Within DFT-PBE, BiLuTeO6 (space group P-31c, no. 163) is found to have a density of 7.71 g/cm^3, a decomposition energy (negative if stable) of 41 meV atom⁻¹ and an E_coh of 4.85 eV/atom.
NbHfF3 (space group Pmmm, no. 47) was studied in DFT (r2SCAN), where its density equals 5.36 g/cm^3, its decomposition energy (negative if stable) equals 1008 meV atom⁻¹, its E_coh equals 5.13 eV/atom and its density of states at the Fermi level equals 0.50 per eV per atom.
Within hybrid DFT (HSE06), NbBr4 (space group Cc) is found to have a calculated band-gap energy of 1.22 eV.
dibarium ferrite (space group Imma, no. 74) was studied in r²SCAN+U, where its heat of formation equals -2.34 eV/atom.
potarite (HgPd) (space group P4/mmm, no. 123) was studied in DFT (r2SCAN), where its density equals 14.57 g/cm^3, its E_coh equals 2.51 eV/atom and its density of states at the Fermi level equals 0.247 per eV per atom. Experimentally, it has a density of 15.09 g/cm³ (potarite, tetragonal, from X-ray cell).
CuAg3F6 (space group P4/mnc, no. 128) was studied in DFT (r2SCAN), where its heat of formation equals -1.43 eV/atom.
VCuLiF7 (space group P-1, no. 2) was studied in r²SCAN+U, where its mean atomic volume equals 11.2 Å^3/atom.
Within DFT-PBEsol, NbZrF6 (space group Fm-3m, no. 225) is found to have a frontier d-electron bandwidth W of 0.65 eV, a t_max (frontier d bands) of 0.083 eV and an on-site energy spread within the frontier d manifold of 0.00 eV.
KNbB2O6 (space group P1) was studied in r²SCAN+rVV10, where its heat of formation equals -2.70 eV/atom.
Within DFT (r2SCAN), Ir3Re (space group Pm-3m, no. 221) is found to have a heat of formation of -0.10 eV/atom.
C15 lanthanum dialuminide was studied in DFT-PBE, where its mean atomic volume equals 22.6 Å^3/atom.
Within the Hubbard-I limit (on PBEsol, with multiplets scaled to measurement), Pb3CuSm5 (space group P63/mcm, no. 193) is found to have a position of the empty 4f level relative to EF of 0.78 eV and a rare-earth valence (Hubbard-I) of 3.